DFT results

compound & theory & atomic volume [A^3/atom] & experiment \\
\hline
rock-salt tin(II) selenide & PET-OMAD-S (machine-learned potential) & 26.3 & volume = 27.27 Å³/atom (diffraction) \\